| Formula | Symmetry | System | Theory | Remark | Result | experiment |
|---|---|---|---|---|---|---|
| SnGa4Sb2Te | I-42m, #121 | O_i defect | r²SCAN+rVV10 | with the framework broken | single-atom oxygen binding energy in the host 1.61 eV | - |
| kurgantaite (SrCaB5O9Cl·H2O) | - | - | HSE06 hybrid DFT | - | V/N 11 Å³ per atom | volume = 10.34 Å³/atom (diffraction) |
| tungstenite (WS2) | P63/mmc, #194 | - | r²SCAN+D4 | - | ρ 7.53 g/cc; signed distance to the hull of all other phases (positive above) -921 meV/atom | density = 7.5 g/cm³ (C7) |
| NbTiB2 | Amm2, #38 | - | r2SCAN meta-GGA | - | ρ 6.13 g/cc; signed distance to the hull of all other phases (positive above) -1 meV/atom; E_coh 6.73 eV atom⁻¹; density of states at the Fermi level 0.40 per eV per atom | - |